[HSE06] SrBi2O6 [P-31m]: lattice constant a = 5.541 Å, lattice constant c = 5.393 Å; vs measured: a = 5.541, c = 5.34 Å (diffraction)
[r²SCAN] V7Sn [I4/mmm]: density of states within about 0.2 eV of the Fermi level = 1.168 states/eV per atom
[HSE06+D3(BJ)] Hf3S2SeTe3 [R3], sheet, 4 layers (remark: doubtful: the run may have ended in a false, metastable or unconverged electronic or spin state): calculated band gap = 0.21 eV
[PBEsol] ZrTi2Ru3 [P4/mmm] (remark: without LO-TO splitting): highest zone-center phonon = 345 cm⁻¹
[r2SCAN+D3(BJ)-ATM] ZrPd7As2 [I4/mmm], (100) surface, 6.1 Å film: work function = 4.47 eV
[r2SCAN-L] CrPt6Ga [P4/mmm], Sn atom occupying a Ga lattice site (Sn(Ga)), on 1 of 4 sublattice sites (remark: doubtful: it includes the strain energy of another functional's geometry): substitution energy = 0.36 eV
[HSE06] SrMnTeO6 [P312], (11-20) surface, 10.2 Å film: electron affinity = 4.38 eV
[r²SCAN] V4Mo3Fe [P4/mmm] (remark: doubtful): density of states within about 0.4 eV of the Fermi level = 0.678 states/eV per atom, spin polarisation near the Fermi level = 10.99 %, largest spin moment on one atom = 2.455 μB
[r²SCAN] SrAgIn [P31m], Li substituting for Ag (next to 3 In and 6 Sr), 1 in 9: substitution energy = 0.37 eV
[vdW-DF2] Sr2IrPt3Ge4 [C222], Ba atom occupying a Sr lattice site (Ba(Sr)), on 1 of 6 sublattice sites (remark: doubtful: it includes the strain energy of another functional's geometry): substitution energy = 0.13 eV
[PET-OMat-S (machine-learned potential)] CoNi3Cu2(11-20) [P3m1], 4.9 Å thick: surface energy = 2.20 J/m²
[HSE06] ZrFe4Si2(001) [P4_2/mnm], 9.2 Å thick: magnetic moment = 1.60 μB per atom